Compound; Space group; Case; Theory; Remark; Result; measured
CaF2-type CoSi2; -; 2 GPa; PET-OMat-S (machine-learned potential); -; average volume per atom 12.7 A^3/atom; CoSi2 (Fm-3m) at ambient pressure: volume 12.87 Å³/atom (diffraction)
SnRbAs; P63mc; -; PBE0@PBE; doubtful: the step to a band edge, which was taken from another method's bands, may not hold here; theoretical lowest direct bandgap 1.103 eV; -
galena (PbS); Fm-3m; -; PBEsol; -; K0 60 GPa; bulk modulus 62.2 GPa (300 K)
rock-salt HfN; -; -3.6% isotropic strain within the (110) plane; PET-OMAD-S (machine-learned potential); -; average volume per atom 10.9 A^3/atom; unstrained HfN (Fm-3m): volume 11.53 Å³/atom (diffraction)
A15 V3Si; Pm-3n; -; optB88-vdW; -; DOS near EF (about ±0.2 eV) 1.550 states/eV per atom; -
Nb; -; -; PBEsol; -; "crystal density 8.842 g/cc; mean NN distance 2.830 angstrom; unit cell dimension a 3.268 angstrom; mean distance between the niobium site and the 8 closest atoms 2.830 angstrom"; density 8.57 g/cm³ (at STP), a = 3.294 Å
TiSiC2; P-4m2; -; PBEsol on HSE06 bands+SOC; -; "μn (∥ c, T = 300 K) 1302 cm²/Vs; in-plane (ab) hole mobility at room temperature 108.4 cm²/Vs"; -
MgO; -; -1% isotropic strain within the (110) plane; vdW-DF; -; "energy relative to the unstrained structure 2.240 meV per atom; direction-averaged in-plane stress σip (positive for tension) -3.647 GPa"; -
B3 BeS; -; -3% strain applied along the [111] axis; PBEsol; -; theoretical lowest direct bandgap 5.232 eV; -
Ru2TaTi; P4/mmm; -; r2SCAN; -; formation energy from the elements -0.61 eV/atom; -
HfZrSi2O8; I-4m2; -; PBE; -; formation energy referenced to the I41/amd phases of HfSiO4 and ZrSiO4 1.077 meV per atom; -
AlBPSb; P3m1; +2.4% strain applied along the [0001] axis; PBEsol on HSE06 bands+SOC; -; "electron mobility averaged over all directions at room temperature 687.3 cm²/Vs; electron mobility along the stress direction at room temperature 932.7 cm²/Vs; electron mobility μe at room temperature averaged over directions normal to the stress axis 564.7 cm²/Vs; hole mobility μh at room temperature (averaged over directions) 1157 cm²/Vs; longitudinal hole mobility μh (along the stress, T = 300 K) 368.2 cm²/Vs; mean transverse hole mobility μh (⊥ loading axis, T = 300 K) 1552 cm²/Vs"; -
B2 CaPd; -; -; LDA; -; "stiffness matrix element C11 91.31 GPa; stiffness matrix element C12 64.91 GPa; stiffness matrix element C44 35.22 GPa; Voigt-Reuss-Hill Poisson ratio ν_VRH 0.354; longitudinal sound velocity vl (polycrystalline) 4.136 km/s; transverse wave speed cT in a polycrystalline solid 1.964 km/s"; -
HfWTiC; P-6m2; -; WC; -; theoretical VBM–CBM gap 0.00 eV; -
ThCr2Si2-type Co2LaSi2; -; -; PBEsol; -; "stiffness matrix element C33 155.4 GPa; stiffness matrix element C44 108.9 GPa; Voigt-Reuss-Hill Poisson ratio ν_VRH 0.249; longitudinal sound velocity vl (polycrystalline) 5.965 km/s; transverse wave speed cT in a polycrystalline solid 3.446 km/s; Debye temperature ΘD from the average sound velocity 456.2 K"; -
α-NaFeO2-type BiKS2; -; -; LDA; doubtful; harmonic average of the effective mass of holes over crystal directions 1.615 m₀; -
ordered SrTe0.25Se0.75; Pm-3m; -; PET-OMAD-S (machine-learned potential); -; formation energy from the elements -1.96 eV/atom; -
brucite MgH2O2; P-3m1; +1.2% shear strain between [11-20] and [1-100]; PBE+D3(BJ); -; K0 56 GPa; unstrained MgH2O2 (brucite, P-3m1): bulk modulus 40 GPa (298 K)
Zn4TeO3; P-43m; -; PBEsol; -; average volume per atom 15.0 A^3/atom; -
Y2C; R-3m; 4.5 GPa; PBEsol; -; "ρph(300 K) in the ab plane 40.46 μΩ cm; ρc (phonon-limited, 300 K) 80.30 μΩ cm; e-ph coupling constant 0.304; average distance an electron travels between collisions at room temperature 3.834 nm"; Y2C (R-3m) at ambient pressure: resistivity 446 μΩ cm (293 K)
zinc-blende CdSe; -; -; HSE06; -; theoretical VBM–CBM gap 1.50 eV; band gap 1.7 eV (sphalerite, 300 K, direct)
RhNaO2; R-3m; -; PBEsol; -; "DOS near EF (about ±0.2 eV) 0.234 states/eV per atom; avg. Fermi velocity vF 1.502 10⁵ m/s"; -
zinc-blende Si0.5Ge0.5; -; -; PBEsol; -; "lattice thermal conductivity at room temperature, averaged over x, y and z 106.9 W m-1 K-1; isotopically pure lattice thermal conductivity κ_pure at room temperature, averaged over x, y and z 146.2 W m-1 K-1"; -
2H-SnS2; P-3m1; -; PBE+D3(BJ); -; K0 36 GPa; bulk modulus 29 GPa (berndtite, single crystal, linear P-V fit to 5 GPa, static compression)